Calculated properties

With GGA-PBEsol, we obtain for PtCuMoTa (No. 47) a density of states within about 0.2 eV of the Fermi level of 0.932 states/eV per atom, a mean Fermi velocity of 3.802 10⁵ m/s, a shear modulus (Hill average) of 86.22 GPa, a Young's modulus (Hill average) of 231.5 GPa, a Drude plasma energy (mean over directions) of 5.709 eV and a resistivity times mean free path, ρλ (mean over directions) of 7.313 10⁻¹⁶ Ω m².

Calculations on PtCr5 (No. 65) with GGA-PBEsol (remark: doubtful) yield a lowest optical phonon at the zone centre (negative if imaginary) of 73.97 cm⁻¹.

With HSE06+D3, we obtain for CdI2-type vanadium diiodide (under uniaxial strain of -1.5% in the [1-100] direction) a volume of 33.1 Å³ per atom.

As measured, AlGa2N3 (alloy, P63mc) has a band gap of 4.09 eV (film, photoluminescence peak). With DD-RSH-CAM, we obtain for AlGa2N3 (No. 20) a theoretical smallest direct gap of 4.456 eV.